Calculated properties

* Zr10Ga3Bi3 (space group #189), neutral point defect V(Bi), supercell size: 32 atoms, reference: pure elements: r2SCAN+SOC (remark: doubtful: it includes the strain energy of another functional's geometry) formation energy 3.2 eV
* La2Ni4AgGe3 (space group #21): v2-sregTM density of states within about 0.4 eV of the Fermi level 0.724 states/eV per atom
* Cs5Nb2S4Cl9 (space group #71), point defect Br(Cl) (site 2 of 3), 1 out of 18: GW (G0W0 from r2SCAN) theoretical widest gap near the Fermi level 3.706 eV, theoretical gap between filled and empty levels 3.706 eV
* KLuO2 (space group #166), (11-20)-oriented surface, 5.0 Å thin film: HSE06 hybrid DFT electron affinity 1.4 eV
* ε-indium(II) selenide (space group #187), point defect Ru(Se) (site 1 of 2), 1 out of 16: HSE06 hybrid DFT (remark: doubtful) theoretical widest gap near the Fermi level 1.038 eV; vs experiment: undoped InSe (P-6m2): band gap 1.31 eV (4 K, near-band-edge photoluminescence peak)
* scandium sesquitelluride (space group #167), (0001)-oriented surface, 9.9 Å thin film: HISS electron affinity 4.7 eV
* Rb2FeI4 (space group #4), neutral point defect V(Rb) (7-fold site), supercell size: 28 atoms, reference: pure elements: r2SCAN meta-GGA formation energy 3.1 eV
* FePd3Cu (space group #63), (001)-oriented surface, 7.7 Å thin film: r2SCAN meta-GGA work function 4.7 eV
* HfZr3Pd4Cu4In4 (space group #215): PET-MAD-S 1.6 (machine-learned potential) volume 17 Å³ per atom
* Ca2Pd6Ga (space group C2/m): PET-OMAD-S (machine-learned potential) shear modulus (Hill average) 36.48 GPa, Young's modulus (Hill average) 98.62 GPa, Poisson's ratio (Hill average) 0.352, longitudinal speed of sound in a polycrystal 4.396 km/s, transverse speed of sound in a polycrystal 2.101 km/s, elastic Debye temperature 270.4 K
* La2Ir5Ni5 (space group Pmmm): AM05 formation energy -0.4 eV per atom
* Zn2Al7 (space group #162), (10-10)-oriented surface, 16.9 Å thin film: HSE06 hybrid DFT (remark: doubtful: it includes the strain energy of another functional's geometry) surface energy 0.9 J/m²
* RbWCl6 (space group #166), (11-20)-oriented surface, 4.7 Å thin film: r2SCAN meta-GGA theoretical band gap 0.0 eV
* Co2PdNi2 (space group #166), (10-11)-oriented surface, 6.6 Å thin film: DFT (PBEsol) surface energy 2.5 J/m²
* hexagonal delafossite ScCuO2, point defect Ga(Cu), 1 out of 8: DD-r2SCANH theoretical widest gap near the Fermi level 2.125 eV, theoretical gap between filled and empty levels 2.125 eV; vs experiment: undoped ScCuO2 (phase not stated): optical gap 3.3 eV
* RbSbTe2 (space group R-3m), neutral Te vacancy, 28-atom cell, from the pure elements: r2SCAN meta-GGA formation energy 2.0 eV
* Sc2IrNi3 (space group R-3m): DFT (PBEsol) density of states within about 0.4 eV of the Fermi level 0.890 states/eV per atom, shear modulus (Hill average) 73.54 GPa, Young's modulus (Hill average) 194.2 GPa, elastic constant C11 280.1 GPa, elastic constant C12 133.3 GPa, elastic constant C13 122.0 GPa
* Zr2Ni2Au (space group #127), (100)-oriented surface, 10.4 Å thin film: HSE12s theoretical band gap 0.0 eV
* Cr2ZnC (space group #194), neutral point defect V(Zn), supercell size: 32 atoms, reference: pure elements: MACE-MPA-0 (machine-learned potential) formation energy 1.8 eV
* BaVSnF6 (space group #1): PBEsol+U largest spin moment on one atom 2.688 μB
* Rb2CdF4 (space group #139), (001)-oriented surface, 6.9 Å thin film: sX-LDA theoretical band gap 6.0 eV
* ramsdellite titanium(IV) oxide, point defect Li(Ti), 1 out of 8: optB88-vdW (remark: doubtful: it includes the strain energy of another functional's geometry) substitution energy 9.5 eV
* RbO8 (space group #12): DFT (PBEsol) (remark: without LO-TO splitting) highest zone-center phonon 1483 cm⁻¹
* RuIr3 (space group #194), (10-11)-oriented surface, 9.6 Å thin film: HSE06 hybrid DFT (remark: doubtful: it includes the strain energy of another functional's geometry) surface energy 3.1 J/m²
* Ga8Sn (space group #139), (110)-oriented surface, 12.3 Å thin film: HLE17 theoretical band gap 0.0 eV
* Ca5MnP4 (space group #8): MACE-MPA-0 (machine-learned potential) (remark: not the ground state) lowest optical phonon at the zone centre (negative if imaginary) 83.81 cm⁻¹
* BaMg2Bi2 (space group #139), (101)-oriented surface, 13.2 Å thin film: HSE06 hybrid DFT ionization energy 4.6 eV
* NaMg2AlSe4 (space group #121), (100)-oriented surface, 9.4 Å thin film: HSE06 hybrid DFT surface energy 0.6 J/m²
* MoCrPt14 (space group #123), neutral point defect V(Pt) (site 3 of 5), 32-site supercell: BEEF-vdW (remark: doubtful) net spin moment of the cell 4.512 μB
* Ba2YMoO6 (space group Fm-3m): HSE06 hybrid DFT density of states within about 0.2 eV of the Fermi level 0.318 states/eV per atom
* In2CuAu3Sn3 (space group #156), neutral point defect V(In) (4-fold site), 36-site supercell: DFT (PBEsol) density of states within about 0.4 eV of the Fermi level 0.368 states/eV per atom
* CaCuSb (space group P63/mmc): HSE06 hybrid DFT (remark: doubtful) theoretical band gap 0.3 eV